First-principles data

GFN1-xTB (tight binding) gives WSSe (P-6m2) (remark: without LO-TO splitting) a highest-frequency Γ mode without LO–TO splitting of 439 cm^-1. When WSSe (P3m1) is measured, the highest zone-centre phonon is 422 cm⁻¹ (film, 1 layer, 10 K, Raman).
EAM (force field) gives WPt (P4/mmm) (-3% [110] uniaxial strain) (remark: without LO-TO splitting) a highest-frequency Γ mode without LO–TO splitting of 150 cm^-1.
DFT-PBEsol predicts that KCd4P3 (R-3m) ((0001) plane strained biaxially by +3%) (remark: without LO-TO splitting) has a highest-frequency Γ mode without LO–TO splitting of 275 cm^-1.
DFT-PBEsol predicts that Hf2ZrTiO8 (P-42m) (-0.75% biaxial strain in the (001) plane) (remark: without LO-TO splitting) has a highest-frequency Γ mode without LO–TO splitting of 735 cm^-1.
DFT-PBEsol predicts that gamma-TiH (P4_2/mmc) ((001) plane strained biaxially by +2.4%) (remark: without LO-TO splitting) has a highest-frequency Γ mode without LO–TO splitting of 1425 cm^-1.
DFT-PBE gives Cu2AuAl (Fm-3m) (remark: without LO-TO splitting) a highest-frequency Γ mode without LO–TO splitting of 223 cm^-1.
MACE-MPA-0 (machine-learned potential) predicts that PtNi2TeO6 (R3) (remark: without LO-TO splitting) has a highest-frequency Γ mode without LO–TO splitting of 584 cm^-1.
PBE+D3(BJ) predicts that Hf3SSe5 (P3m1) (at 2 GPa) (remark: without LO-TO splitting) has a highest-frequency Γ mode without LO–TO splitting of 312 cm^-1.
r2SCAN+rVV10 predicts that KCl (remark: without LO-TO splitting) has a highest-frequency Γ mode without LO–TO splitting of 158 cm^-1. In the lab, it shows a highest zone-centre phonon of 145.4 cm⁻¹.
rVV10 predicts that ordered W0.5Mo0.5Te2 (P-6m2) (remark: without LO-TO splitting) has a highest-frequency Γ mode without LO–TO splitting of 271 cm^-1.
GFN1-xTB (tight binding) gives beta-Sn (remark: without LO-TO splitting) a highest-frequency Γ mode without LO–TO splitting of 209 cm^-1. As measured, it has a highest zone-centre phonon of 126.6 cm⁻¹ (β-Sn, Γ5 mode, zero-pressure value of fit to pressure data, Raman spectroscopy).
PET-OMAD-S (machine-learned potential) gives MgPbSSe (R3m) (remark: without LO-TO splitting) a highest-frequency Γ mode without LO–TO splitting of 232 cm^-1.